Calculated properties

TlCrCl3 [Pnma, orthorhombic] was studied in r2SCAN+U+rVV10, where its calculated minimum direct band gap equals 0.45 eV.
Within G0W0@r2SCAN, SrSeF6 [Fm-3m] is found to have a smallest direct quasiparticle gap from G0W0 on top of r2SCAN of 8.13 eV and an energy difference between the lowest direct and fundamental quasiparticle gaps (G₀W₀, r²SCAN starting point) of 0.00 eV.
Within r2SCAN+rVV10, Ba3AgFeS5 [P-1] is found to have a calculated bandgap energy of 1.08 eV.
ZnHf(BO3)2 [P-31c, trigonal] was studied in PBE, where its volume equals 10.3 Å³/atom.
As measured, TlAgSe (Pnma) has a density of 8.93 g/cm³ (TiNiSi type, X-ray diffraction). TlAgSe [Pnma, orthorhombic] was studied in r2SCAN, where its ρ equals 8.74 g/cm^3, its energy above the lowest-energy combination of other phases equals -11 meV atom⁻¹ and its cohesive energy Ec equals 2.81 eV atom⁻¹.
ThNiP2 [P21/m, monoclinic] was studied in r2SCAN, where its ρ equals 8.16 g/cm^3, its cohesive energy Ec equals 5.44 eV atom⁻¹ and its total DOS at the Fermi energy equals 0.409 per eV per atom.
Within r2SCAN, Ba(OH)2·3H2O [Pm] is found to have a ρ of 3.31 g/cm^3, an energy above the lowest-energy combination of other phases of 48 meV atom⁻¹ and a cohesive energy Ec of 3.83 eV atom⁻¹.
LiCaCrN3 [Cc, monoclinic] was studied in r2SCAN, where its total magnetic moment per atom equals 0.00 μB per atom.
As measured, CaCrF5 (C2/c) has a volume of 14.11 Å³/atom (diffraction). CaCrF5 [C2/c] was studied in PBE, where its volume equals 14.6 Å³/atom.
Ce2Co5P3 [P4mm, tetragonal] was studied in r2SCAN, where its total magnetic moment per atom equals 0.08 μB per atom.
Measurements on SrBiO2Br (Cmcm) find a volume of 20.88 Å³/atom (diffraction). Within r2SCAN+rVV10, SrBiO2Br [I4mm, tetragonal] is found to have a volume of 20.7 Å³/atom.
Cs2ZnSiO4 [Imm2, orthorhombic] was studied in r2SCANh, where its calculated bandgap energy equals 4.58 eV.
Experiment gives BaNiGe (Pnma) a volume of 25.03 Å³/atom (293 K, diffraction). BaNiGe [Pnma] was studied in r2SCAN+rVV10, where its volume equals 24.7 Å³/atom.
In the lab, NiSb2 (Pnnm) shows a volume of 19.00 Å³/atom (diffraction). Within PBE, marcasite-type NiSb2 is found to have a volume of 21.6 Å³/atom.
In experiments on BN (P63mc), the density is 3.48 g/cm³ (wurtzite, 300 K). In experiments on BN (zincblende, F-43m), the cohesive energy is 6.8 eV per atom. Within r2SCAN, w-BN [P63mc, hexagonal] is found to have a ρ of 3.49 g/cm^3, an energy above the lowest-energy combination of other phases of 78 meV atom⁻¹ and a cohesive energy Ec of 6.79 eV atom⁻¹.
Nb6O13 [C2/m, monoclinic] was studied in PBEsol, where its ρ equals 4.98 g/cm^3 and its total DOS at the Fermi energy equals 0.26 per eV per atom.